DFT results

formula, space group, case, theory, remark, result, measured
Tl₄GeS₄(010), No. 9, -, r²SCAN+rVV10, -, surface formation energy 0.28 J/m², -
TlMnF₄, No. 15, -, r²SCAN+U, without LO-TO splitting, top zone-centre optical mode 589 1/cm, -
Ca2AgIn, Pmma, -, "r²SCAN, with independent particles", -, film k at 193 nm 1.32; n_film(193 nm) 0.98; film thickness required to reach an optical density of 3 at 193 nm 86 nm, -
ZnBeSi₂N₄, No. 82, "temperature: 300, grain: 1", HSE06, -, c-axis lattice thermal conductivity at 300 K from the Boltzmann transport equation with HSE06 62.19 W m-1 K-1, -
TlLa₄Te₃, No. 139, -, r²SCAN+rVV10, -, incompressibility 57 GPa, -
CuMgInTe₃, No. 8, -, "AMSET without the carriers' screening of phonons (r²SCAN's bands fitted to HSE06's, with spin-orbit coupling)", -, "AMSET hole drift mobility at T = 600 K 32 cm²/Vs; AMSET-calculated p-type power factor maximized over carrier concentration at 600 K 16.9 μW/(cm K²); S (AMSET, p = 10¹⁹ cm⁻³, T = 600 K) 376 uV/K; dimensionless figure of merit at 600 K, optimized over hole concentration, for an assumed phonon thermal conductivity 0.58; hole mobility μh at 600 K along the second-highest-mobility axis (AMSET) 28 cm²/Vs; intrinsic hole–polar-phonon scattering rate at 600 K 88.9 per ps", -
V₂Si₂O₇, No. 2, -, r²SCAN+rVV10, -, ΔHf -2.84 eV/atom, -
KCuSn₂, No. 63, -, r2SCAN, -, phonon-limited resistivity at 300 K along the most conductive direction (r2SCAN) 22.69 μΩ cm, -
YPo, No. 225, -, r2SCAN, -, ΔHf -1.12 eV/atom, -
Li₂SiS₃, No. 36, -, Boltzmann equation in r²SCAN, -, fractional contribution of intermode tunnelling to κph at T = 300 K from the phonon Boltzmann equation in r2SCAN 3.01 %; max-to-min anisotropy ratio of the phonon thermal conductivity at 300 K from r²SCAN BTE calculations 1.50; smallest eigenvalue of the κL tensor at 300 K (r2SCAN-BTE) 4.94 W m-1 K-1; average phonon linewidth-to-frequency ratio at 300 K from the Boltzmann transport equation with r2SCAN 1.68 %; BTE-calculated mean phonon thermal conductivity κph at 300 K using the r²SCAN functional 6.19 W m-1 K-1, -
RbNi4As3, P4/mmm, -, r²SCAN+rVV10, -, crystal density 6.39 g/cm^3; decomposition energy ΔEd (compound minus competing phases) 33 meV atom⁻¹; cohesive energy per atom 4.06 eV/atom; DOS(EF) 0.61 per eV per atom, -
Pt₅Zn₂Sn, No. 139, -, r2SCAN, -, ΔHf -0.46 eV/atom, -
Sc2PdAl, Fm-3m, -, r2SCAN, -, crystal density 4.92 g/cm^3; decomposition energy ΔEd (compound minus competing phases) 69 meV atom⁻¹; cohesive energy per atom 4.58 eV/atom; DOS(EF) 0.57 per eV per atom, -
Cu₃In₂GaSe₆, No. 5, -, Boltzmann equation in r²SCAN, -, max-to-min anisotropy ratio of the phonon thermal conductivity at 300 K from r²SCAN BTE calculations 1.07; smallest eigenvalue of the κL tensor at 300 K (r2SCAN-BTE) 5.46 W m-1 K-1; average phonon linewidth-to-frequency ratio at 300 K from the Boltzmann transport equation with r2SCAN 2.80 %; r2SCAN direction-averaged lattice thermal conductivity κL at 300 K 5.68 W m-1 K-1, -
MgZr4N5, I4/m, -, r²SCAN with the coupling to phonons, -, electronic specific heat coefficient γ calculated with r2SCAN 6.98 mJ/(mol K²), -
Cu₂MgSiS₄, No. 121, -, DD-r²SCANH with spin-orbit coupling, -, DD-r2SCANH minimum direct gap minus fundamental gap 0.00 eV, -
MgIn2SnAs4, I-42m, -, r²SCAN+rVV10, -, atomic volume 27.7 Å3/atom, -
rutile GeO2, P42/mnm, -, r2SCAN, -, r2SCAN-calculated ε_inf 4.03, electronic permittivity = 4.1 (in the basal plane)
europium thioaluminate, No. 66, -, r2SCAN, without scattering by spins, "r2SCAN phonon thermal conductivity in the a direction at 300 K from Boltzmann transport theory 7.95 W m-1 K-1; b-axis κl at T = 300 K obtained by solving the BTE with the r²SCAN functional 2.07 W m-1 K-1; r2SCAN BTE lattice thermal conductivity along c at 300 K 2.13 W m-1 K-1; r2SCAN-BTE orientationally averaged lattice thermal conductivity at 300 K in the isotopically pure limit 4.09 W m-1 K-1; lattice contribution to the thermal conductivity at 300 K, maximized over direction (Boltzmann equation, r2SCAN functional) 7.95 W m-1 K-1", -
CuHgMn₂O₆, No. 12, -, r²SCAN+U, without LO-TO splitting, top zone-centre optical mode 693 1/cm, -
Zr₄FeN₂(010), No. 63, -, r2SCAN, -, workfunction 3.22 eV, -
Zr₂FeNi₆, No. 12, -, r2SCAN, -, ΔHf -0.35 eV/atom, -
AgMg₂GaS₄, No. 121, -, r2SCAN, -, "lattice contribution to the thermal conductivity at 300 K, maximized over direction (Boltzmann equation, r2SCAN functional) 3.57 W m-1 K-1", -
Y4CuTe8, Pc, -, "r²SCAN, intrinsic part, bands filled at 300 K", -, r²SCAN intrinsic SHC for a spin current polarized along its flow direction 105 ħ/e S/cm; σSH (r2SCAN) 54 ħ/e S/cm, -